DFT results

Calculations on MnCo₄Ga₃ (R3̄m, no. 166) ((0001) biaxial strain, ε_∥ = -3.6%, ε_⊥ = 0) with HSE06 hybrid DFT yield a calculated VBM–CBM gap of 0.00 eV.
With DFT (PBEsol), we obtain for Zr₆ScGa₂N₃ (C2/m, no. 12) a lowest optical phonon frequency at Γ (imaginary shown as negative) of 57.12 1/cm.
With DFT (PBEsol), we obtain for PbHg₂MgTeS₃ (P1, no. 1) (remark: doubtful) a reciprocal of the direction-averaged inverse hole effective mass of 0.890 m_e.
Calculations on Na₂AuF (R3̄m, no. 166) with r2SCAN meta-GGA yield a DOS near E_F (about ±0.2 eV) of 0.172 states/eV per atom and a ⟨v_F⟩ of 9.381 10⁵ m/s.
Calculations on CoAlGe (P4/nmm, no. 129) (biaxially strained by +1% in the (110) plane) with PET-OMat-S (machine-learned potential) yield a lowest optical phonon frequency at Γ (imaginary shown as negative) of 133.6 1/cm.
With LAK, we obtain for ZrMoZn₄ (F4̄3m, no. 216) (biaxially strained by +1% in the (111) plane) a DOS near E_F (about ±0.2 eV) of 0.405 states/eV per atom.
Calculations on Ti₂SSeTe₂ (Pm, no. 6) with MS-B86bl (remark: doubtful: it includes the strain energy of another functional's geometry) yield a formation energy from the elements of -0.98 eV per atom.
Calculations on Y₆In₃PN₂ (C2/m, no. 12) (in the unit cell of Sc₆In₃PN₂) with r2SCAN meta-GGA (remark: without LO-TO splitting) yield a highest Γ-point phonon frequency of 496 1/cm.
With DFT-LDA, we obtain for HgZn2Te3 (Imm2) a polycrystalline shear wave velocity of 1.799 km/s and an elastic Debye temperature θ_D of 194.4 K.
Calculations on Cs2LiYI6 (Fm-3m) with DFT (PBEsol) (remark: without LO-TO splitting) yield a highest Γ-point phonon frequency of 210 1/cm.
With HISS, we obtain for Y2CuIn (Fm-3m) a mean atomic volume of 24.4 Å3/atom.
With HSE06 hybrid DFT, we obtain for nickel monosulfide (Fm3̄m, no. 225) a mean atomic volume of 12.9 Å3/atom. When NiS (R3m) is measured, the volume is 14.02 Å³/atom (diffraction).
With r2SCAN+D3(BJ), we obtain for layered perovskite NaLaTiO₄ (remark: without LO-TO splitting) a highest Γ-point phonon frequency of 923 1/cm.
Calculations on BaCaZnTe₃ (Cmcm, no. 63) (+4.5% shear deformation between [001] and [100]) with HSE06 hybrid DFT yield a calculated VBM–CBM gap of 2.04 eV.
With DFT (PBEsol), we obtain for NaSr₂InI₅Br (P1, no. 1) a longitudinal wave speed c_L in a polycrystal of 2.306 km/s, a polycrystalline shear wave velocity of 1.011 km/s and an elastic Debye temperature θ_D of 97.76 K.
Calculations on TiMo₂Al₉ (Fmmm, no. 69) with DFT-LDA (remark: doubtful: it includes the strain energy of another functional's geometry) yield a formation energy from the elements of -0.36 eV per atom.